Calculated properties

Zr substituting for V in Ti2TaVSi4 [Pmm2] (1 in 4) was studied in MACE-MPA-0 (machine-learned potential), where its substitution energy equals -0.27 eV.

Within DFT-PBE, a (001) film of Cu3Al2 (about 8 Å thick ({210} on the underlying cubic axes)) is found to have a density of states within about 0.2 eV of the Fermi level of 0.340 states/eV per atom.

Within DFT (r2SCAN), LaIrGe3(100) surface [I4mm] (8.9 Å thick layer) is found to have a density of states within about 0.2 eV of the Fermi level of 0.418 states/eV per atom.

Within DFT-PBE, RhSb2Se8 [P-1] is found to have a volume of 25.5 Å³/atom.

ScAu2(100) surface [I4/mmm] (8.8 Å thick layer) was studied in MACE-MPA-0 (machine-learned potential), where its surface energy equals 1.39 J/m2.

Within DFT (r2SCAN), BeZnSTe(11-20) surface [R3m] (7.8 Å thick layer) (remark: doubtful: it includes the strain energy of another functional's geometry) is found to have a surface energy of 0.04 J/m2.

Ta3Nb2Si5 [Immm] was studied in DFT-PBEsol, where its formation energy equals -0.15 eV/atom.

Within DFT (r2SCAN), TiC (titanium carbide) [P63/mmc] is found to have a density of states within about 0.4 eV of the Fermi level of 0.118 states/eV per atom.

Within DFT-PBEsol, γ-CuTi-type TiAg(100) surface (5.7 Å thick layer) (remark: doubtful) is found to have a density of states within about 0.2 eV of the Fermi level of 1.109 states/eV per atom.

α-tin monosulfide(010) surface [Pnma] (8.1 Å thick layer) was studied in DFT (LDA), where its electron affinity equals 4.28 eV. In experiments on SnS (Pnma), the electron affinity is 3.65 eV (single crystal, 300 K, XPS and IPES).

Within rev-vdW-DF2, substitutional Mo on the Zr site in ZrTe5 (zirconium pentatelluride) [Cmcm] (1 out of 6) is found to have a substitution energy of 3.16 eV.

GeSb2SeTe3 [R3m] was studied in rev-vdW-DF2 (remark: doubtful: the gap is so narrow that the bands may be inverted), where its hole mass (harmonic mean over directions) equals 0.104 m_e.

Within DFT-PBEsol, MgZrRuGa [F-43m] is found to have a lattice constant a of 6.428 Å, a density of 7.160 g/cm³, a mean distance to the nearest neighbour of 2.784 Å and a shortest distance between two atoms of 2.784 Å.

Within DFT-PBE, Cd2HgZn2S5(11-20) surface [R3m] (4.1 Å thick layer) is found to have an ionization potential of 5.98 eV.

4H-silicon carbide was studied in DFT-PBEsol, where its calculated smallest direct gap equals 3.244 eV. In experiments on SiC (cubic, F-43m), the smallest direct gap is 6.0 eV (300 K).

An ultrathin sheet of CdI2-type magnesium iodide (4L) was studied in DFT (LDA), where its calculated smallest direct gap equals 3.762 eV.

Mg2SnSiN4 [Pc] was studied in DFT (LDA), where its electron effective mass equals 0.28 m_e.

Within DFT-PBEsol, paracostibite (cobalt antimony sulfide) is found to have a calculated band gap of 0.29 eV. Experimentally, CoSbS (Pbca) has a band gap of 0.69 eV (polycrystal, Arrhenius slope of the intrinsic resistivity above 700 K).

Within DFT-PBEsol, Ba2LaNbO6(010) surface [C2/m] (9.1 Å thick layer) is found to have a calculated smallest direct gap of 2.107 eV.

Mg4Zn3O7 [C2/m] was studied in DFT-PBE (remark: without LO-TO splitting), where its highest zone-center phonon equals 544 cm-1.

Within DFT-PBE, LiOsO3 (lithium osmate) [R-3c] is found to have a lattice constant a of 5.147 Å, a lattice constant c of 13.22 Å, a density of 8.054 g/cm³, a mean distance to the nearest neighbour of 1.926 Å and a mean distance from Li to its 3 nearest neighbours of 1.917 Å. In the lab, LiOsO3 (R-3c) shows a = 5.064, c = 13.211 Å (300 K, neutron powder diffraction).

The (11-20) surface of HfNbCN [R3m] (9.5 Å film) was studied in DFT-PBEsol, where its calculated band gap equals 0.00 eV.

BiCuSeO [P4/nmm] was studied in hybrid DFT (HSE06), where its calculated band gap equals 1.28 eV. Measurements on it find a band gap of 0.8 eV (ZrCuSiAs type).

Within DFT-PBEsol, L10 MnGa [P4/mmm] is found to have a density of states within about 0.2 eV of the Fermi level of 0.482 states/eV per atom, a mean Fermi velocity of 5.044 10⁵ m/s, a spin polarisation near the Fermi level of -30.01 % and a largest spin moment on one atom of 2.530 μB.